First-principles data

We ran DFT (PBEsol) on TaCs₂OCl₅ in I4mm, no. 107 and found that its average volume per atom is 29.3 Å^3/atom.
When InMg₂NaSeS₃ in Cm, no. 8 is calculated with PET-OMAD-S (machine-learned potential), the E_form is -1.09 eV/atom.
We ran hybrid DFT (HSE06) on RuNiMo in P6̄m2, no. 187 and found that its θD^el is 304.5 K.
When Ga₅PAs₄ in I4̄m2, no. 119 is calculated with GFN1-xTB (tight binding), the bulk modulus B0 is 58 GPa.
When MnSr₂O₂Cl₂ in I4/mmm, no. 139 (-0.8% strain applied along the [001] axis) is calculated with PET-OMat-S (machine-learned potential), the lowest optical phonon frequency at Γ (imaginary shown as negative) is 80.49 cm⁻¹.
We ran r2SCAN+D4 on Al₂Ga₃P₄As in R3m, no. 160 and found that its E_form is -0.58 eV/atom.
When ScAlWO6 in P312 is calculated with DFT-LDA, the calculated direct band gap is 2.785 eV.
We ran r2SCAN+D3(BJ) on IrLaH₆ in R3̄m, no. 166 (biaxial ε∥ = -2.4%, (112̄0) plane) and found that its average volume per atom is 8.9 Å^3/atom.
We ran DFT (PBEsol) on CaGe in Cmcm (-1.5% biaxial strain in the (001) plane) and found that its lowest optical phonon frequency at Γ (imaginary shown as negative) is 97.59 cm⁻¹.
We ran PET-OMAD-S (machine-learned potential) on orthorhombic tridymite (silicon(IV) oxide) in C222₁, no. 20 and found that its average volume per atom is 15.3 Å^3/atom. Experimentally, it has a volume of 15.08 Å³/atom (diffraction).
We ran OFR2 on Sr2YScAg4Zn2 in C222 and found that its density of electronic states g(E) within roughly 0.2 eV on either side of the Fermi level is 0.874 states/eV per atom.
We ran hybrid DFT (HSE06) on A15 AuNb₃ (biaxial ε∥ = +1%, (110) plane) and found that its average volume per atom is 17.7 Å^3/atom. In the lab, unstrained AuNb3 (Pm-3n) shows a volume of 17.73 Å³/atom (diffraction).
When Ga₂MgSiO₆ in R3, no. 146 is calculated with DFT (PBEsol), the static dielectric constant ε0 is 12.5.
We ran DFT (PBEsol) on Hg3SSe2 in P3m1 (at 4 GPa) and found that its average volume per atom is 26.0 Å^3/atom.
When Mo₆NbW in Amm2, no. 38 is calculated with DFT (PBEsol), the average volume per atom is 15.6 Å^3/atom.
When Ni₂Zn₃Y in Cmmm, no. 65 is calculated with DFT (r2SCAN), the average volume per atom is 15.1 Å^3/atom.
We ran DFT (r2SCAN) on WSTe in C2/m, no. 12 (remark: doubtful: it includes the strain energy of another functional's geometry) and found that its E_form is -0.24 eV/atom.
We ran evGW@r2SCAN on In4AlP5 in R3m and found that its calculated energy gap is 1.87 eV. In experiments on Al0.2In0.8P (P63mc), the band gap is 1.8 eV (nanostructure, 300 K, broad cathodoluminescence peak assigned to the shell).
When Hg₃CdSSeTe₂ in Amm2, no. 38 is calculated with PET-OMAD-S (machine-learned potential), the modulus of rigidity (Hill average) is 10.70 GPa, the Young's modulus (Voigt–Reuss–Hill average) is 29.78 GPa, the largest normal-mode wavenumber at the simulation cell's Brillouin-zone center is 226.8 cm⁻¹, the mixing energy relative to Hg₄SSeTe₂ and Cd₄SSeTe₂ in the Amm2 structure is -1.401 meV atom⁻¹, the VRH Poisson's ratio is 0.392 and the longitudinal sound velocity vl (polycrystalline) is 2.865 km/s.
When Mg₅S₄Te in I4̄m2, no. 119 is calculated with SG4, the static dielectric constant ε0 is 7.2.
When Mg₂Cd₃Te₅ in Imm2, no. 44 is calculated with DFT-LDA, the average volume per atom is 33.4 Å^3/atom.
We ran DFT (r2SCAN) on AlAuYLi in F4̄3m, no. 216 and found that its mh* (harmonic average over directions) is 0.303 m0.
We ran DFT (r2SCAN) on beta-cristobalite-type GeO2 in I-42d (+2% biaxial strain in the (001) plane) (remark: without LO-TO splitting) and found that its highest-frequency Γ mode without LO–TO splitting is 934 cm⁻¹. Experimentally, unstrained GeO2 (rutile-type, P42/mnm) has a highest zone-centre phonon of 873 cm⁻¹ (300 K, micro-Raman spectroscopy).
We ran DFT (r2SCAN) on AuKS₂ in P4/mbm, no. 127 and found that its ρ is 5.015 g/cm³, its mean nearest-neighbour distance is 2.616 angstrom, its cell parameter a is 7.518 angstrom, its unit-cell edge length c is 3.517 angstrom and its average bond length from S to its 2 closest atoms is 2.367 angstrom.